r2SCAN run on TiSi2O6 (C2/c) finished: volume per atom = 11.7 Å³ per atom
r2SCAN+rVV10 run on BiSc3Te3 (No. 11) finished: volume per atom = 29.3 Å³ per atom
HSE06 run on Ba4SiP4 (No. 218) finished: volume per atom = 30.8 Å³ per atom
r2SCAN run on Ga2CrTe4 (No. 164) finished: volume per atom = 30.4 Å³ per atom
r2SCAN run on iron aluminate spinel finished: volume per atom = 9.6 Å³ per atom; vs measured: volume 9.69 Å³/atom (diffraction)
r2SCAN run on EuIr4In2Ge4 (No. 121) finished: volume per atom = 19.1 Å³ per atom
r2SCAN run on orthorhombic CaTiO3 (Pnma) finished: volume per atom = 11.1 Å³ per atom; vs measured: volume 11.17 Å³/atom (diffraction)
r2SCAN+rVV10 run on Sr2Pt2Cd (No. 71) finished: volume per atom = 24.5 Å³ per atom; vs measured: volume 24.86 Å³/atom (293 K, diffraction)
r2SCAN+U run on CaVO2 (Fd-3m) finished: volume per atom = 11.6 Å³ per atom
r2SCAN run on Pd7Au4Cd (No. 2) finished: volume per atom = 16.1 Å³ per atom
r2SCAN run on CaTa2N3 (No. 193) finished: volume per atom = 11.3 Å³ per atom
r2SCAN run on BaGe2O5 (barium digermanate) (No. 64) finished: volume per atom = 12.3 Å³ per atom
r2SCAN run on LiPaPd6 (No. 225) finished: volume per atom = 16.0 Å³ per atom
r2SCANh run on BaSm2O4 (No. 62) finished: volume per atom = 16.5 Å³ per atom
r2SCAN+rVV10 run on SrLa4Zn5 (No. 123) finished: volume per atom = 26.5 Å³ per atom
r2SCAN run on SrTb2Se4 (No. 62) finished: volume per atom = 28.1 Å³ per atom
r2SCAN run on YZr3Ir2 (No. 227) finished: volume per atom = 21.6 Å³ per atom
r2SCANh run on HgGeN2 (No. 33) finished: volume per atom = 13.4 Å³ per atom
r2SCAN run on LuMnGe2 (No. 65) finished: volume per atom = 17.9 Å³ per atom
r2SCAN+U run on Mg2W3O8 (No. 186) finished: volume per atom = 11.1 Å³ per atom
r2SCAN run on V8O (No. 136) finished: volume per atom = 12.4 Å³ per atom
r2SCAN run on PbZrO4 (No. 88) finished: volume per atom = 12.2 Å³ per atom
r2SCAN run on TbTi2Ga4 (I4/mmm) finished: volume per atom = 17.7 Å³ per atom
r2SCAN run on ReAlSi (No. 107) finished: volume per atom = 13.5 Å³ per atom